compound  space group  case  method  remark  result  expt.
MnAu2  I4/mmm  +0.8% biaxial strain in the (001) plane  PBEsol  -  volume 16.2 Å³/atom  -
VMo3Se8  Imm2  -  r²SCAN+rVV10  -  theoretical band gap 0.00 eV  -
Pb2MnNbO6  P21/m  -  PBE+U  -  lattice constant a 5.819 Å; lattice constant b 7.990 Å; lattice constant c 5.825 Å; β of the conventional cell 95.20 °  -
K2SrC2O6  R-3m  using the K2CaC2O6 cell parameters  LDA+U  -  theoretical smallest direct gap 4.089 eV  -
TiZr2TaSe8  C2/m  -  RPBE  doubtful: it includes the strain energy of another functional's geometry  energy of formation -1.02 eV/atom  -
HfTa3NbC5  Imm2  (001)-plane biaxial strain: +1.5%  PBE  -  longest distance from Nb to its first shell of neighbours 2.289 Å; strain normal to the (001) plane -0.815 %  -
CrVS4  P-6m2  +6.75% shear strain between [11-20] and [0001]  PBE+D3(BJ)  -  theoretical band gap 0.00 eV  -
AlB5N6  Cm  +2.4% biaxial strain parallel to (001), zero out-of-plane strain  LDA  doubtful  mean electron mass 0.68 m_e  -
Cu2NiSb  Fm-3m  -  PBEsol  -  volume 13.7 Å³/atom  -
IrRhNiAl3  P4mm  -  PBEsol  -  density 9.414 g/cm³; mean distance to the nearest neighbour 2.536 Å; lattice constant a 2.956 Å; lattice constant c 8.777 Å; mean distance from the Rh site to its 14 nearest neighbours 2.734 Å  -
Fe2Co2PtNi3  Pmm2  -1.6% axial strain in the [100] direction  SevenNet-0 (machine-learned potential)  -  volume 11.7 Å³/atom  -
In2GaAlO6  Cm  (100)-plane biaxial strain: -1.2%  r2SCAN  -  volume 11.5 Å³/atom  -
HfFeGe  P-62m  (10-10)-plane biaxial strain: -2%  PET-MAD-S 1.6 (machine-learned potential)  -  volume 14.6 Å³/atom  -
TiMoS2Te2  P-6m2  -1.5% biaxial strain in the (0001) plane  PBE+D3(BJ)  -  lattice constant a 3.350 Å; lattice constant c 12.55 Å; density 6.304 g/cm³; mean distance to the nearest neighbour 2.572 Å; shortest distance from S to its first shell of neighbours 2.439 Å; longest distance from S to its first shell of neighbours 2.439 Å  -
VCrCl6  -  sheet, uniaxially strained in-plane by -1%, normal to a shortest lattice vector  PBE  -  electron affinity 5.88 eV  -
Pt3Pb2TeS  R3m  -0.5% axial strain in the [0001] direction  PBE  -  lattice constant a 6.328 Å; lattice constant c 14.44 Å; density 11.53 g/cm³; mean distance to the nearest neighbour 2.559 Å; shortest distance from S to its first shell of neighbours 2.329 Å; longest distance from S to its first shell of neighbours 2.329 Å  -
Sn7ZnO8  Pmm2  -  LDA  -  hole mass (harmonic mean over directions) 1.716 m_e  -
GaAlSb2  Cm  -  AM05  -  theoretical band gap 0.00 eV  -
HfWCN  P3m1  on the lattice of HfNbCN  PBEsol  -  theoretical band gap 0.00 eV  -
Cd2LaTaN4  I-4m2  -  AM05  -  density of states within about 0.2 eV of the Fermi level 0.066 states/eV per atom  -
Ga3AlO6  Cm  -  PBEsol  -  mean electron mass 0.27 m_e  -
Pt2CoNiSi4  Pm  -  MACE-MPA-0 (machine-learned potential)  -  energy of formation -0.62 eV/atom  -
RuRhPtNi  Pmmm  -  SevenNet-0 (machine-learned potential)  -  volume 13.7 Å³/atom  -
NiTe2  P-3m1  using the PdTe2 cell parameters  WC  -  density of states within about 0.2 eV of the Fermi level 0.557 states/eV per atom; mean Fermi velocity 5.197 10⁵ m/s  -
wolframite-type ZnWO4  -  +1.5% axial strain in the [100] direction  PBEsol  without LO-TO splitting  top optical phonon 873 cm-1  unstrained ZnWO4 (P2/c): highest zone-centre phonon = 906 cm⁻¹ (Raman spectroscopy)
PdNiGeSi  P4mm  (100)-plane biaxial strain: +0.8%  PET-OMat-S (machine-learned potential)  -  energy relative to the unstrained cell 0.669 meV/atom; mean in-plane stress, positive in tension 0.872 GPa  -
Rb2Na3FeO4  Ibam  -  PBE+U  -  net moment 0.00 μB/atom  -
B1 BaS  -  (001)-plane biaxial strain: +1%  r2SCAN  -  theoretical band gap 2.53 eV  unstrained BaS (rock salt, Fm-3m): band gap = 3.8 eV (indirect)
Sn4S2SeTe  Pm  -  LDA  -  volume 25.7 Å³/atom  -
TiSnTe4  P2/m  -  optB88-vdW  -  energy of formation -0.39 eV/atom  -
Fe2O3  R-3c  -4.5% biaxial strain parallel to (0001), zero out-of-plane strain  WC  -  density of states within about 0.2 eV of the Fermi level 0.694 states/eV per atom; spin polarisation near the Fermi level -99.54 %; largest spin moment on one atom 0.884 μB  unstrained Fe2O3 (α, corundum, R-3c): ordered moment = 5 μB (for Fe)
Hf2TaNbC4  Imma  Imma ordering, 46% unlike pairs  WC  doubtful: it includes the strain energy of another functional's geometry  energy relative to the P2/m order -0.491 meV/atom  -